[PBEsol] cubic hafnium oxide in Fm-3m: formation energy = -3.56 eV/atom; vs measured: HfO2 (phase not stated): formation enthalpy = -3.8609 eV/atom
[PBE] HfSiC2 in R3m, +2.25% biaxial strain in the (0001) plane, other dimensions held: mean distance to the nearest neighbour = 1.999 Å, shortest distance from Hf to its first shell of neighbours = 2.133 Å, longest distance from Hf to its first shell of neighbours = 2.233 Å
[optB88-vdW] CdMg5Te6 in C2: mean electron effective mass = 0.40 m_e
[PBEsol] Zr2CoNaCl11 in C2/m: largest spin moment on one atom = 2.425 μB
[PBE] Pb2BiNbO6 in Amm2, -2% biaxial strain in the (010) plane: volume = 17.8 Å³/atom
[PBE] YFeO3 in Pm-3m: volume = 10.8 Å³/atom; vs measured: YFeO3 (Pnma): volume = 11.19 Å³/atom (diffraction)
[PBE] Ga3InP3As in Cm: calculated band gap = 0.83 eV
[PBE] B2 MnPd in Pm-3m (remark: not the ground state): density = 8.799 g/cm³, mean distance to the nearest neighbour = 2.704 Å, lattice constant a = 3.123 Å, mean distance from the Mn site to its 8 nearest neighbours = 2.704 Å; vs measured: a = 3.16 Å (β, CsCl type, approximate)
[LDA] CoRhAl4 in R-3m: density of states within about 0.2 eV of the Fermi level = 0.501 states/eV per atom
[revPBE] cubic barium zirconate in Pm-3m: calculated band gap = 3.19 eV; vs measured: band gap = 5.33 eV (cubic perovskite)
[HSE06@PBE] θ-Al2O3 in C2/m: calculated smallest direct gap = 6.567 eV; vs measured: Al2O3 (α (sapphire), R-3c): band gap = 8.8 eV
[r2SCAN] CrNb2O6 in P42/mnm: largest spin moment on one atom = 3.090 μB
[PET-OMat-S (machine-learned potential)] In2Sc2YN5 in R3m: volume = 12.7 Å³/atom
[MACE-MPA-0 (machine-learned potential)] AlGa3In4N8 in P3m1: shear modulus (Hill average) = 61.59 GPa, Young's modulus (Hill average) = 158.8 GPa, elastic constant C11 = 206.1 GPa, elastic constant C12 = 81.15 GPa, elastic constant C13 = 75.97 GPa, elastic constant C33 = 258.7 GPa
[PBEsol] hcp ruthenium: bulk modulus = 349 GPa; vs measured: bulk modulus = 316 GPa
[PBE] AlCu2Hf in P4mm: bulk modulus = 124 GPa